Calculated properties

compound; space group; system; theory; remark; result; experimental value
InGaAl4Se6; #8; -; rev-vdW-DF2; -; computed band gap 1.39 eV; -
Pb2HgSnTe4; #10; -; DFT-PBEsol; -; "density of states within about 0.2 eV of the Fermi level 0.255 states/eV per atom; shear modulus (Hill average) 15.86 GPa; Young's modulus (Hill average) 42.80 GPa; Poisson's ratio (Hill average) 0.349; longitudinal speed of sound in a polycrystal 2.875 km/s; transverse speed of sound in a polycrystal 1.383 km/s"; -
NaC9H7O7; P-1; -; DFT (r2SCAN); -; "lowest optical phonon at the zone centre (negative if imaginary) 56.23 cm⁻¹; mean electronic relative permittivity 2.613; long-wavelength refractive index (mean over directions) 1.616"; -
Eu2HgSeTe2; #139; -; DFT (r2SCAN); -; "density of states within about 0.2 eV of the Fermi level 1.532 states/eV per atom; spin polarisation near the Fermi level 89.28 %; largest spin moment on one atom 6.417 μB"; -
Lu6Se5; #12; -; DFT (r2SCAN); -; bulk modulus 80 GPa; -
C7H9NO2S; #1; at 2 GPa; rVV10; doubtful: the cell isn't fully relaxed; volume 8.6 Å³ per atom; C7H9NO2S (P1) at ambient pressure: volume = 10.14 Å³/atom (295 K, diffraction)
Sc3Pd2Cu; #164; in the Sc3Au2Cu lattice; r2SCAN+rVV10; -; density of states within about 0.4 eV of the Fermi level 0.681 states/eV per atom; -
Lu6WO12; #148; -; DFT-PBEsol; -; volume 12.7 Å³ per atom; -